Relaxed structures from a DFT study of Pd on Zn's site in ZnS (F-43m)

They can include metastable forms and reference structures, such as a clean host or a free molecule. Learned potentials proposed many of the starting structures, and made any amorphous part.

A periodic cell (PdS64Zn63, charge +1, atomic moments summing to 2.4 μB), relaxed in r2SCAN:
128
Lattice="-10.7802 0 10.7802 0 10.7802 10.7802 -10.7802 10.7802 0" pbc="T T T"
Zn -2.712 2.714 0.026
Zn -5.388 5.387 0.009
Zn -8.056 8.063 0.018
Zn -2.728 0.027 2.725
Zn -5.396 2.702 2.7
Zn -0.025 2.715 2.711
Zn -8.082 5.387 2.699
Zn -2.701 5.396 2.701
Zn -10.765 8.063 2.722
Zn -5.386 8.081 2.7
Zn -8.069 10.766 2.71
S -4.043 4.041 4.044
S -6.739 6.737 4.041
S -9.434 9.433 4.041
S -12.125 12.122 4.045
Zn -5.39 0.011 5.39
Zn -8.081 2.702 5.385
Zn -2.7 2.701 5.395
Zn -10.772 5.387 5.392
Zn -5.39 5.394 5.39
Zn -0.009 5.387 5.388
Zn -13.472 8.086 5.4
Zn -8.081 8.081 5.393
Zn -2.7 8.081 5.386
Zn -10.778 10.778 5.404
Zn -5.39 10.771 5.39
Zn -8.087 13.47 5.398
S -6.736 4.041 6.737
S -9.432 6.735 6.736
S -4.04 6.737 6.739
S -12.128 9.431 6.74
S -6.738 9.428 6.737
S -14.823 12.126 6.737
S -9.434 12.125 6.742
S -12.128 14.821 6.738
Zn -8.054 0.027 8.052
Zn -10.757 2.713 8.069
Zn -5.385 2.701 8.08
Zn -13.472 5.396 8.089
Zn -8.08 5.396 8.079
Zn -2.698 5.387 8.081
Zn -16.16 8.086 8.088
Zn -10.776 8.087 8.086
Zn -5.395 8.081 8.079
Zn -0.018 8.063 8.055
Zn -13.473 10.783 8.087
Zn -8.086 10.776 8.086
Zn -2.71 10.765 8.069
Zn -10.783 13.474 8.088
Zn -5.397 13.47 8.088
Zn -8.087 16.16 8.088
S -9.436 4.046 9.435
S -12.128 6.741 9.432
S -6.736 6.734 9.432
S -14.82 9.431 9.432
S -9.432 9.43 9.433
S -4.044 9.434 9.432
S -17.513 12.122 9.435
S -12.127 12.124 9.434
S -6.742 12.125 9.434
S -14.822 14.821 9.432
S -9.434 14.819 9.434
S -12.125 17.519 9.433
Zn -8.068 2.717 10.753
Zn -10.781 5.409 10.78
Zn -5.391 5.387 10.771
Zn -13.474 8.087 10.784
Zn -8.086 8.087 10.776
Zn -2.726 8.063 10.757
Zn -16.156 10.778 10.782
Zn -10.78 10.779 10.78
Zn -5.405 10.778 10.778
Zn -13.473 13.473 10.777
Zn -8.088 13.474 10.784
Zn -10.78 16.16 10.78
Pd -10.778 21.528 10.781
S -12.125 4.046 12.125
S -14.824 6.734 12.129
S -9.432 6.74 12.128
S -17.518 9.433 12.127
S -12.127 9.43 12.128
S -6.74 9.43 12.128
S -20.201 12.145 12.137
S -14.818 12.125 12.127
S -9.433 12.124 12.127
S -4.048 12.123 12.126
S -17.52 14.817 12.131
S -12.126 14.819 12.126
S -6.738 14.821 12.129
S -14.826 17.512 12.132
S -9.435 17.519 12.126
S -12.165 20.186 12.159
Zn -8.089 5.396 13.472
Zn -10.784 8.087 13.474
Zn -5.4 8.086 13.472
Zn -13.474 10.776 13.474
Zn -8.087 10.783 13.473
Zn -16.163 13.47 13.473
Zn -10.777 13.474 13.473
Zn -13.473 16.16 13.473
S -12.128 6.734 14.824
S -14.823 9.428 14.823
S -9.432 9.431 14.82
S -17.519 12.127 14.821
S -12.126 12.125 14.818
S -6.737 12.126 14.823
S -20.21 14.817 14.821
S -14.823 14.819 14.824
S -9.432 14.821 14.822
S -17.518 17.513 14.822
S -12.133 17.511 14.826
S -14.827 20.204 14.828
Zn -8.088 8.086 16.159
Zn -10.783 10.778 16.155
Zn -13.473 13.47 16.163
Zn -16.17 16.17 16.17
S -12.127 9.433 17.517
S -14.82 12.128 17.52
S -9.435 12.122 17.513
S -17.516 14.819 17.517
S -12.13 14.816 17.521
S -20.207 17.511 17.514
S -14.821 17.513 17.519
S -17.513 20.204 17.513
S -12.138 12.142 20.205
S -14.82 14.816 20.211
S -17.514 17.512 20.208
S -20.177 20.186 20.177

A periodic cell (PdS64Zn63, charge -2), relaxed in r2SCAN:
128
Lattice="-10.7802 0 10.7802 0 10.7802 10.7802 -10.7802 10.7802 0" pbc="T T T"
Zn -5.393 5.391 0.002
Zn -5.379 2.686 2.692
Zn -2.689 5.384 2.696
Zn -5.394 8.09 2.695
Zn -8.058 10.757 2.766
Zn -10.797 13.495 2.763
S -6.737 6.734 4.05
S -4.045 4.042 4.052
S -9.442 9.399 4.072
S -12.159 12.117 4.071
Zn -5.391 5.391 5.398
Zn -8.093 8.077 5.405
Zn -2.686 8.094 5.41
Zn -10.781 10.78 5.383
Zn -5.371 10.79 5.418
Zn -13.484 13.468 5.405
Zn -10.773 16.194 5.421
S -6.737 4.04 6.742
S -9.438 6.727 6.748
S -4.043 6.735 6.748
S -12.133 9.425 6.743
S -9.435 12.125 6.75
S -6.733 9.422 6.751
S -14.833 12.122 6.75
S -12.136 14.826 6.752
Zn -8.085 5.388 8.099
Zn -10.788 8.078 8.09
Zn -5.378 8.092 8.112
Zn -13.483 10.773 8.089
Zn -8.082 10.778 8.089
Zn -16.177 13.473 8.104
Zn -10.783 13.479 8.091
Zn -13.469 16.183 8.113
S -9.452 4.065 9.409
S -12.133 6.73 9.441
S -6.735 6.734 9.441
S -14.83 9.427 9.439
S -9.436 9.426 9.439
S -4.033 9.424 9.446
S -17.505 12.104 9.407
S -12.133 12.123 9.439
S -6.735 12.125 9.438
S -14.825 14.824 9.441
S -9.432 14.824 9.438
S -12.132 17.527 9.445
Pd -10.345 0.508 10.593
Zn -8.333 2.455 10.675
Zn -10.786 5.365 10.79
Zn -13.48 8.083 10.779
Zn -8.086 8.074 10.788
Zn -16.2 10.778 10.787
Zn -10.784 10.778 10.784
Zn -5.366 10.78 10.784
Zn -13.488 13.474 10.788
Zn -8.083 13.477 10.781
Zn -16.202 16.14 10.817
Zn -10.781 16.195 10.783
Zn -13.427 18.914 10.857
S -12.132 4.033 12.146
S -14.821 6.736 12.137
S -9.437 6.726 12.133
S -17.524 9.422 12.143
S -12.131 9.428 12.133
S -6.738 9.429 12.13
S -14.834 12.122 12.132
S -9.434 12.124 12.131
S -4.035 12.126 12.137
S -17.575 14.765 12.061
S -12.13 14.821 12.129
S -6.741 14.818 12.138
S -14.834 17.505 12.123
S -9.434 17.525 12.134
S -12.077 20.264 12.082
S -20.105 12.224 12.426
Zn -16.225 13.493 13.446
Zn -18.85 16.117 13.445
Zn -10.835 18.922 13.422
Zn -13.419 21.508 13.422
Zn -10.778 8.077 13.48
Zn -13.487 10.782 13.48
Zn -8.085 10.774 13.48
Zn -10.787 13.476 13.48
Zn -13.487 16.176 13.478
Zn -8.098 16.183 13.47
Zn -16.165 18.855 13.478
S -12.132 6.739 14.833
S -14.82 9.425 14.834
S -9.434 9.426 14.828
S -12.133 12.123 14.826
S -6.738 12.126 14.822
S -14.838 14.813 14.809
S -9.432 14.82 14.821
S -17.526 17.5 14.808
S -12.13 17.518 14.815
S -14.821 20.21 14.815
S -17.478 12.131 14.876
S -20.21 14.864 14.876
Zn -10.782 10.78 16.193
Zn -18.865 13.478 16.17
Zn -13.486 13.482 16.174
Zn -8.092 13.47 16.177
Zn -16.172 16.17 16.165
Zn -10.795 16.177 16.161
Zn -18.858 18.853 16.173
Zn -13.481 18.861 16.159
Zn -16.163 21.548 16.162
S -12.125 9.429 17.532
S -14.821 12.131 17.528
S -9.428 12.128 17.511
S -17.515 14.824 17.528
S -12.127 14.83 17.501
S -20.209 17.523 17.53
S -14.823 17.514 17.518
S -17.507 20.208 17.5
Zn -13.452 10.807 18.898
Zn -10.808 13.442 18.895
Zn -16.158 13.484 18.872
Zn -18.858 16.183 18.87
Zn -13.475 16.156 18.862
Zn -21.527 18.899 18.911
Zn -16.182 18.864 18.862
Zn -18.902 21.523 18.89
S -12.184 12.175 20.166
S -14.832 14.837 20.224
S -17.505 17.509 20.221
S -20.178 20.181 20.191
Zn -13.45 13.45 21.535
Zn -18.895 18.893 21.531

A periodic cell (PdS64Zn63, charge -2), relaxed in r2SCAN:
128
Lattice="-10.7802 0 10.7802 0 10.7802 10.7802 -10.7802 10.7802 0" pbc="T T T"
S -4.043 4.043 4.045
S -6.737 6.734 4.044
S -9.439 9.419 4.039
S -12.137 12.123 4.043
Zn -5.39 5.39 5.39
Zn -8.099 8.091 5.38
Zn -10.779 10.78 5.369
Zn -5.402 10.785 5.381
Zn -13.47 13.466 5.382
Zn -10.778 16.173 5.395
S -6.732 4.043 6.736
S -9.433 6.738 6.734
S -4.043 6.733 6.737
S -12.125 9.427 6.738
S -6.742 9.422 6.739
S -14.819 12.125 6.738
S -9.433 12.124 6.739
S -12.135 14.819 6.742
Zn -8.086 5.395 8.084
Zn -10.783 8.077 8.086
Zn -5.39 8.082 8.094
Zn -13.477 10.774 8.083
Zn -8.083 10.779 8.084
Zn -2.741 10.771 8.073
Zn -16.168 13.473 8.09
Zn -10.779 13.478 8.083
Zn -13.466 16.184 8.098
Zn -10.71 2.531 8.254
S -9.407 4.072 9.439
S -12.131 6.73 9.435
S -6.737 6.734 9.436
S -14.823 9.427 9.434
S -9.432 9.426 9.436
S -4.056 9.405 9.443
S -17.5 12.127 9.422
S -12.128 12.124 9.434
S -6.739 12.124 9.435
S -14.816 14.823 9.433
S -9.433 14.82 9.434
S -12.132 17.522 9.438
Pd -10.459 0.552 10.316
Zn -10.782 5.371 10.782
Zn -13.478 8.079 10.778
Zn -8.084 8.078 10.787
Zn -16.187 10.78 10.781
Zn -10.78 10.778 10.782
Zn -5.374 10.78 10.781
Zn -18.928 13.409 10.782
Zn -13.477 13.477 10.787
Zn -8.083 13.478 10.782
Zn -2.739 13.483 10.784
Zn -16.167 16.171 10.797
Zn -10.779 16.193 10.781
Zn -13.42 18.918 10.842
S -12.135 4.034 12.13
S -14.824 6.736 12.133
S -9.433 6.73 12.135
S -17.523 9.428 12.128
S -12.127 9.428 12.13
S -6.737 9.426 12.132
S -14.822 12.123 12.133
S -9.432 12.122 12.132
S -17.51 14.815 12.112
S -12.125 14.82 12.131
S -6.743 14.823 12.136
S -14.818 17.515 12.129
S -9.438 17.525 12.134
S -12.082 20.256 12.086
S -4.057 12.118 12.154
S -20.154 12.18 12.229
Zn -10.849 18.913 13.429
Zn -13.419 21.505 13.422
Zn -13.468 5.381 13.467
Zn -16.181 8.093 13.466
Zn -10.775 8.081 13.48
Zn -18.88 10.796 13.469
Zn -13.477 10.782 13.483
Zn -8.083 10.773 13.482
Zn -21.541 13.459 13.467
Zn -16.18 13.483 13.478
Zn -10.783 13.475 13.483
Zn -5.391 13.469 13.479
Zn -18.852 16.148 13.47
Zn -13.477 16.177 13.485
Zn -8.101 16.184 13.468
Zn -16.157 18.861 13.48
S -12.132 6.735 14.821
S -14.824 9.424 14.822
S -9.433 9.426 14.829
S -17.511 12.129 14.834
S -12.129 12.123 14.831
S -6.739 12.124 14.825
S -20.217 14.841 14.839
S -14.812 14.815 14.832
S -9.433 14.825 14.82
S -17.514 17.511 14.823
S -12.118 17.504 14.835
S -14.816 20.211 14.822
Zn -13.468 8.09 16.178
Zn -10.782 10.78 16.193
Zn -18.868 13.48 16.16
Zn -13.453 13.491 16.212
Zn -8.089 13.477 16.168
Zn -10.803 16.146 16.195
Zn -16.166 16.167 16.173
Zn -18.855 18.865 16.184
Zn -13.475 18.856 16.162
Zn -16.164 21.547 16.165
S -12.135 9.426 17.523
S -14.859 12.13 17.489
S -9.405 12.117 17.495
S -17.526 14.821 17.519
S -20.215 17.508 17.506
S -14.81 17.506 17.522
S -17.504 20.217 17.512
S -12.072 14.776 17.563
Zn -16.166 13.48 18.863
Zn -13.451 16.129 18.85
Zn -18.867 16.181 18.861
Zn -21.532 18.887 18.891
Zn -16.175 18.86 18.857
Zn -18.907 21.538 18.912
S -12.357 12.212 20.12
S -14.86 14.855 20.21
S -17.517 17.514 20.21
S -20.18 20.159 20.177
Zn -18.895 18.889 21.531
Zn -16.188 16.186 21.553

A periodic cell (PdS27Zn26, charge -2), relaxed in r2SCAN with forces of up to 0.13 eV/Å left:
54
Lattice="-8.0852 0 8.0852 0 8.0852 8.0852 -8.0852 8.0852 0" pbc="T T T"
S -4.04 4.037 4.048
S -6.726 6.725 4.05
S -9.432 9.43 4.052
Zn -5.389 5.396 5.409
Zn -8.078 8.087 5.379
Zn -10.77 10.785 5.401
S -6.726 4.031 6.742
S -9.425 6.734 6.747
S -4.031 6.727 6.749
S -12.121 9.432 6.738
S -6.731 9.43 6.744
S -9.427 12.129 6.745
Pd -8.071 0.257 8.082
Zn -8.081 5.375 8.087
Zn -10.794 8.088 8.091
Zn -5.366 8.092 8.091
Zn -13.491 10.756 8.128
Zn -8.077 10.805 8.095
Zn -10.734 13.517 8.145
S -9.426 4.034 9.444
S -12.12 6.724 9.444
S -6.736 6.735 9.437
S -9.428 9.429 9.439
S -4.03 9.43 9.445
S -12.113 12.136 9.437
S -6.725 12.133 9.444
S -9.423 14.821 9.444
S -14.724 9.494 9.535
Zn -10.735 16.129 10.75
Zn -10.765 5.394 10.782
Zn -13.471 8.117 10.784
Zn -8.079 8.094 10.805
Zn -16.129 10.757 10.767
Zn -10.781 10.803 10.803
Zn -5.391 10.776 10.778
Zn -13.459 13.474 10.796
Zn -8.126 13.519 10.75
S -9.422 6.726 12.136
S -12.117 9.437 12.139
S -6.723 9.431 12.141
S -14.819 12.136 12.141
S -9.416 12.14 12.131
S -12.117 14.829 12.136
Zn -10.763 8.115 13.491
Zn -13.453 10.804 13.474
Zn -8.116 10.757 13.504
Zn -16.114 13.515 13.519
Zn -10.784 13.468 13.473
Zn -13.505 16.128 13.519
S -9.514 9.495 14.743
S -12.124 12.138 14.842
S -14.811 14.816 14.826
Zn -10.75 10.759 16.142
Zn -13.506 13.517 16.129

A periodic cell (PdS64Zn63, charge -1, atomic moments summing to 0.8 μB), relaxed in r2SCAN:
128
Lattice="-10.7802 0 10.7802 0 10.7802 10.7802 -10.7802 10.7802 0" pbc="T T T"
Zn -10.74 13.432 2.697
Zn -8.013 10.731 2.765
S -4.037 4.036 4.038
S -6.735 6.728 4.038
S -12.13 12.121 4.048
S -9.427 9.408 4.058
Zn -5.389 0.003 5.388
Zn -5.387 5.386 5.386
Zn -8.09 8.069 5.395
Zn -10.777 10.777 5.377
Zn -5.388 10.764 5.387
Zn -13.463 13.473 5.385
S -6.735 4.039 6.735
S -9.433 6.716 6.741
S -4.038 6.728 6.735
S -12.124 9.426 6.739
S -6.737 9.418 6.737
S -14.817 12.129 6.736
S -9.432 12.124 6.738
S -12.123 14.829 6.739
Zn -2.767 10.733 8.012
Zn -8.1 5.362 8.099
Zn -10.778 8.076 8.081
Zn -5.395 8.069 8.09
Zn -13.475 10.777 8.082
Zn -8.08 10.779 8.08
Zn -16.165 13.477 8.089
Zn -10.777 13.48 8.083
Zn -13.455 16.19 8.101
S -9.435 4.002 9.434
S -12.119 6.725 9.435
S -6.742 6.716 9.433
S -14.818 9.426 9.433
S -9.431 9.427 9.431
S -4.058 9.408 9.427
S -17.501 12.127 9.424
S -12.125 12.125 9.433
S -6.738 12.124 9.432
S -14.817 14.83 9.433
S -9.434 14.828 9.434
S -12.123 17.543 9.436
Pd -10.74 0.457 10.737
Zn -2.699 13.434 10.739
Zn -10.778 5.352 10.778
Zn -13.473 8.076 10.776
Zn -8.082 8.076 10.778
Zn -16.178 10.779 10.78
Zn -10.779 10.778 10.779
Zn -5.378 10.777 10.776
Zn -18.857 13.444 10.803
Zn -13.475 13.481 10.781
Zn -8.084 13.481 10.776
Zn -16.157 16.179 10.793
Zn -10.78 16.201 10.779
Zn -13.43 18.923 10.824
S -12.116 3.99 12.116
S -14.81 6.713 12.12
S -9.435 6.725 12.12
S -17.495 9.41 12.131
S -12.126 9.427 12.127
S -6.739 9.426 12.124
S -14.82 12.125 12.127
S -9.433 12.126 12.126
S -4.048 12.122 12.129
S -17.499 14.835 12.13
S -12.124 14.828 12.124
S -6.739 14.83 12.122
S -14.816 17.528 12.124
S -9.436 17.543 12.122
S -12.118 20.27 12.118
S -20.041 12.145 12.278
Zn -10.825 18.923 13.429
Zn -13.451 5.355 13.451
Zn -16.157 8.065 13.463
Zn -10.777 8.076 13.473
Zn -13.477 10.78 13.477
Zn -8.082 10.778 13.474
Zn -16.171 13.478 13.478
Zn -10.782 13.481 13.475
Zn -5.386 13.474 13.462
Zn -18.861 16.166 13.475
Zn -13.475 16.186 13.473
Zn -8.102 16.19 13.453
Zn -16.161 18.866 13.477
Zn -13.456 21.532 13.455
S -12.121 6.713 14.81
S -14.818 9.417 14.818
S -9.432 9.427 14.818
S -12.127 12.125 14.82
S -6.737 12.13 14.817
S -20.206 14.832 14.836
S -14.819 14.83 14.818
S -9.433 14.831 14.816
S -17.518 17.519 14.823
S -12.126 17.528 14.814
S -14.832 20.217 14.831
S -17.482 12.132 14.858
Zn -13.463 8.066 16.157
Zn -10.78 10.779 16.177
Zn -18.86 13.477 16.171
Zn -13.479 13.478 16.169
Zn -8.09 13.478 16.164
Zn -21.542 16.181 16.183
Zn -16.17 16.173 16.169
Zn -10.795 16.181 16.154
Zn -18.862 18.867 16.177
Zn -13.478 18.867 16.16
S -12.131 9.411 17.496
S -14.859 12.133 17.48
S -9.424 12.128 17.501
S -17.523 14.832 17.522
S -12.131 14.837 17.496
S -20.217 17.536 17.53
S -14.823 17.519 17.518
S -17.508 20.219 17.508
Zn -10.807 13.446 18.853
Zn -16.172 13.477 18.859
Zn -18.867 16.189 18.866
Zn -13.476 16.167 18.86
Zn -21.524 18.932 18.914
Zn -16.178 18.868 18.861
Zn -18.876 21.549 18.875
S -12.28 12.148 20.039
S -14.838 14.833 20.206
S -17.531 17.537 20.216
S -20.223 20.293 20.223
Zn -16.185 16.182 21.541
Zn -18.915 18.932 21.523

A periodic cell (PdS27Zn26, charge +2, net moment 2 μB), relaxed in HSE06:
54
Lattice="-8.0852 0 8.0852 0 8.0852 8.0852 -8.0852 8.0852 0" pbc="T T T"
Zn -2.714 2.728 0.044
Zn -5.354 5.363 0.044
Zn -2.719 0.049 2.718
Zn -5.385 2.706 2.7
Zn -0.044 2.732 2.717
Zn -8.043 5.362 2.731
Zn -2.703 5.403 2.701
Zn -5.371 8.074 2.715
S -4.042 4.041 4.043
S -6.738 6.743 4.045
S -9.428 9.425 4.048
Zn -5.367 0.05 5.367
Zn -8.042 2.728 5.371
Zn -2.7 2.706 5.384
Zn -10.766 5.403 5.404
Zn -5.384 5.403 5.382
Zn -0.045 5.364 5.354
Zn -8.081 8.093 5.404
Zn -2.711 8.073 5.374
Zn -5.395 10.775 5.396
S -6.74 4.055 6.74
S -9.432 6.742 6.738
S -4.046 6.742 6.737
S -12.121 9.426 6.742
S -6.736 9.432 6.738
S -9.43 12.115 6.74
Zn -5.369 2.731 8.04
Zn -2.73 5.365 8.04
Zn -8.086 5.42 8.085
Zn -10.767 8.093 8.089
Zn -5.403 8.093 8.081
Zn -8.085 10.772 8.085
Pd -8.078 16.119 8.091
S -9.429 4.055 9.431
S -12.125 6.743 9.433
S -6.737 6.741 9.433
S -14.832 9.437 9.423
S -9.433 9.432 9.434
S -4.048 9.425 9.43
S -12.13 12.121 9.441
S -6.74 12.115 9.431
S -9.444 14.79 9.444
Zn -5.404 5.405 10.766
Zn -8.089 8.093 10.766
Zn -10.774 10.776 10.776
S -9.433 6.742 12.125
S -12.125 9.438 12.13
S -6.741 9.425 12.122
S -14.812 12.122 12.126
S -9.44 12.12 12.133
S -12.127 14.81 12.13
S -9.415 9.429 14.841
S -12.122 12.12 14.815
S -14.81 14.789 14.811

A periodic cell (PdS27Zn26, net moment 2 μB), relaxed in HSE06:
54
Lattice="-8.0852 0 8.0852 0 8.0852 8.0852 -8.0852 8.0852 0" pbc="T T T"
Zn -2.689 0.017 2.689
Zn -2.676 5.343 2.679
Zn -8.08 5.418 2.681
Zn -8.056 10.771 2.717
Zn -5.325 8.028 2.761
S -4.041 4.022 4.045
S -6.729 6.71 4.068
S -9.424 9.426 4.051
Zn -2.758 8.034 5.326
Zn -5.397 0.018 5.396
Zn -5.405 5.343 5.41
Zn -10.781 5.402 5.39
Zn -8.079 8.082 5.396
Zn -10.774 10.782 5.397
Zn -5.395 10.79 5.395
S -9.425 6.728 6.746
S -4.062 6.712 6.732
S -12.12 9.426 6.746
S -6.738 9.431 6.742
S -9.429 12.133 6.741
S -6.75 3.986 6.753
Pd -8.086 0.207 8.085
Zn -13.491 5.419 8.09
Zn -8.085 5.371 8.085
Zn -2.677 5.42 8.082
Zn -10.775 8.081 8.091
Zn -5.394 8.082 8.08
Zn -13.456 10.769 8.116
Zn -8.084 10.789 8.086
S -9.417 3.986 9.419
S -12.103 6.71 9.442
S -6.744 6.728 9.426
S -9.429 9.431 9.431
S -4.047 9.428 9.425
S -12.111 12.15 9.435
S -6.738 12.133 9.433
S -9.403 14.864 9.41
S -14.697 9.416 9.562
Zn -5.39 5.403 10.779
Zn -8.09 8.082 10.776
Zn -10.776 10.79 10.775
Zn -5.394 10.781 10.774
S -9.438 6.712 12.106
S -6.744 9.428 12.121
S -12.128 9.456 12.127
S -14.819 12.151 12.145
S -9.437 12.152 12.109
S -12.128 14.837 12.129
Zn -8.089 5.419 13.491
Zn -8.116 10.775 13.451
S -9.562 9.431 14.69
S -12.146 12.152 14.819
S -14.848 14.864 14.851
Zn -10.802 10.774 16.137

A periodic cell (PdS27Zn26, charge -1, net moment 1 μB), relaxed in HSE06 with forces of up to 0.11 eV/Å left:
54
Lattice="-8.0852 0 8.0852 0 8.0852 8.0852 -8.0852 8.0852 0" pbc="T T T"
S -4.043 4.027 4.044
S -6.73 6.729 4.039
S -9.429 9.422 4.03
Zn -5.386 5.398 5.392
Zn -8.082 8.085 5.378
Zn -10.789 10.752 5.387
Zn -8.085 13.479 5.406
S -6.729 4.045 6.734
S -9.436 6.735 6.738
S -4.029 6.73 6.735
S -12.149 9.42 6.743
S -6.728 9.43 6.731
S -9.443 12.1 6.729
Pd -8.088 0.049 8.082
Zn -8.084 5.387 8.085
Zn -10.797 8.086 8.089
Zn -5.374 8.085 8.081
Zn -13.487 10.787 8.115
Zn -8.084 10.783 8.085
Zn -10.756 13.484 8.091
Zn -5.413 13.483 8.079
S -9.438 4.048 9.438
S -12.139 6.728 9.436
S -6.733 6.736 9.437
S -9.44 9.431 9.44
S -4.02 9.419 9.43
S -12.119 12.141 9.427
S -6.726 12.101 9.443
S -9.405 14.769 9.418
S -14.754 9.505 9.514
Zn -10.73 16.133 10.735
Zn -10.784 5.397 10.78
Zn -13.484 8.112 10.775
Zn -8.089 8.086 10.793
Zn -16.15 10.792 10.775
Zn -10.791 10.798 10.792
Zn -5.382 10.752 10.783
Zn -13.463 13.479 10.792
Zn -8.084 13.48 10.764
S -9.436 6.727 12.134
S -12.128 9.434 12.129
S -6.738 9.421 12.144
S -14.828 12.141 12.134
S -9.426 12.142 12.122
S -12.126 14.851 12.127
Zn -10.77 8.113 13.48
Zn -13.463 10.8 13.465
Zn -8.106 10.792 13.479
Zn -10.792 13.479 13.464
Zn -13.524 16.131 13.521
S -9.502 9.509 14.743
S -12.132 12.142 14.831
S -14.848 14.768 14.839
Zn -10.768 10.788 16.143

A periodic cell (PdS27Zn26, charge -2), relaxed in HSE06:
54
Lattice="-8.0852 0 8.0852 0 8.0852 8.0852 -8.0852 8.0852 0" pbc="T T T"
S -4.038 4.043 4.038
S -6.741 6.719 4.035
S -9.447 9.428 4.042
Zn -5.396 5.403 5.393
Zn -8.084 8.086 5.368
Zn -2.703 8.097 5.393
Zn -10.771 10.785 5.398
Zn -8.067 2.615 5.469
S -6.727 4.058 6.735
S -9.435 6.73 6.734
S -4.037 6.716 6.743
S -12.115 9.425 6.721
S -6.737 9.43 6.736
S -9.435 12.138 6.739
Pd -7.733 0.521 7.706
Zn -5.458 2.625 8.079
Zn -8.084 5.382 8.085
Zn -10.795 8.087 8.083
Zn -5.37 8.088 8.082
Zn -8.085 10.804 8.085
Zn -2.702 10.77 8.067
Zn -10.731 13.524 8.161
S -9.433 4.03 9.433
S -12.132 6.726 9.433
S -6.73 6.731 9.437
S -9.434 9.429 9.434
S -12.13 12.113 9.404
S -6.739 12.14 9.436
S -9.369 14.873 9.372
S -4.043 9.426 9.452
S -14.747 9.493 9.555
Zn -8.164 13.521 10.736
Zn -10.72 16.107 10.721
Zn -10.769 5.397 10.768
Zn -13.482 8.101 10.78
Zn -8.084 8.087 10.794
Zn -16.15 10.767 10.778
Zn -10.792 10.809 10.798
Zn -5.401 10.786 10.769
Zn -13.446 13.457 10.786
S -9.433 6.727 12.133
S -12.132 9.429 12.129
S -6.717 9.421 12.114
S -14.83 12.134 12.13
S -9.398 12.107 12.14
S -12.113 14.836 12.115
Zn -10.784 13.456 13.445
Zn -13.464 10.8 13.463
Zn -16.135 13.505 13.504
Zn -13.516 16.141 13.517
S -9.574 9.503 14.737
S -12.132 12.136 14.829
S -14.799 14.782 14.798
Zn -13.505 13.506 16.133

A periodic cell (PdS27Zn26, charge +1, net moment 1 μB), relaxed in HSE06:
54
Lattice="-8.0852 0 8.0852 0 8.0852 8.0852 -8.0852 8.0852 0" pbc="T T T"
Zn -5.383 5.407 0.03
Zn -2.719 0.049 2.727
Zn -5.392 2.718 2.675
Zn -2.691 5.349 2.685
Zn -8.06 5.389 2.724
Zn -8.095 10.785 2.724
Zn -5.333 8.03 2.759
S -4.036 4.02 4.046
S -6.729 6.722 4.069
S -9.422 9.427 4.059
Zn -2.757 8.034 5.328
Zn -5.366 0.073 5.36
Zn -10.772 5.411 5.397
Zn -5.391 5.356 5.399
Zn -0.034 5.398 5.369
Zn -8.079 8.081 5.407
Zn -10.761 10.797 5.401
Zn -5.401 10.78 5.404
S -6.743 4.012 6.748
S -9.425 6.731 6.747
S -4.052 6.72 6.734
S -12.105 9.433 6.742
S -6.739 9.43 6.744
S -9.417 12.15 6.752
Pd -8.093 0.06 8.079
Zn -8.083 5.387 8.085
Zn -2.708 5.394 8.071
Zn -10.764 8.084 8.091
Zn -5.397 8.081 8.076
Zn -13.453 10.78 8.073
Zn -8.088 10.777 8.085
Zn -2.72 10.786 8.096
S -9.419 4.005 9.421
S -12.106 6.726 9.44
S -6.741 6.736 9.422
S -9.428 9.43 9.434
S -4.05 9.426 9.427
S -12.134 12.131 9.442
S -6.754 12.146 9.418
S -14.758 9.389 9.494
S -9.435 14.836 9.459
Zn -5.4 5.412 10.771
Zn -8.09 8.08 10.766
Zn -10.771 10.785 10.766
S -9.448 6.723 12.105
S -6.737 9.439 12.096
S -12.129 9.461 12.127
S -14.811 12.136 12.137
S -9.443 12.13 12.129
S -12.137 14.829 12.138
Zn -8.065 10.794 13.438
S -9.484 9.406 14.738
S -12.136 12.142 14.818
S -14.839 14.887 14.819

A periodic cell (PdS27Zn26, charge +1, net moment 3 μB), relaxed in HSE06:
54
Lattice="-8.0852 0 8.0852 0 8.0852 8.0852 -8.0852 8.0852 0" pbc="T T T"
Zn -2.71 2.715 0.032
Zn -5.362 5.375 0.03
Zn -2.722 0.047 2.723
Zn -5.39 2.71 2.694
Zn -0.031 2.715 2.712
Zn -8.057 5.373 2.726
Zn -2.698 5.391 2.697
Zn -5.366 8.064 2.721
S -4.043 4.045 4.045
S -6.735 6.74 4.048
S -9.43 9.43 4.053
Zn -5.364 0.049 5.363
Zn -8.055 2.714 5.373
Zn -2.695 2.71 5.389
Zn -10.77 5.4 5.399
Zn -5.388 5.392 5.389
Zn -0.031 5.375 5.361
Zn -8.081 8.088 5.401
Zn -2.717 8.064 5.367
Zn -5.395 10.774 5.394
S -6.742 4.047 6.74
S -9.432 6.74 6.738
S -4.047 6.743 6.736
S -12.116 9.431 6.739
S -6.737 9.432 6.738
S -9.426 12.128 6.743
Zn -5.373 2.716 8.051
Zn -8.084 5.406 8.084
Zn -2.725 5.373 8.053
Zn -10.769 8.089 8.088
Zn -5.402 8.088 8.082
Zn -8.085 10.775 8.086
Pd -8.082 16.14 8.089
S -9.426 4.048 9.43
S -12.122 6.742 9.436
S -6.738 6.74 9.435
S -14.813 9.435 9.438
S -9.433 9.432 9.434
S -4.051 9.429 9.431
S -12.129 12.119 9.438
S -6.743 12.129 9.43
S -9.462 14.8 9.461
Zn -5.399 5.401 10.77
Zn -8.088 8.09 10.769
Zn -10.775 10.774 10.777
S -9.434 6.741 12.122
S -12.126 9.439 12.129
S -6.738 9.433 12.118
S -14.816 12.122 12.125
S -9.437 12.12 12.133
S -12.128 14.815 12.13
S -9.434 9.431 14.819
S -12.123 12.121 14.818
S -14.795 14.806 14.794
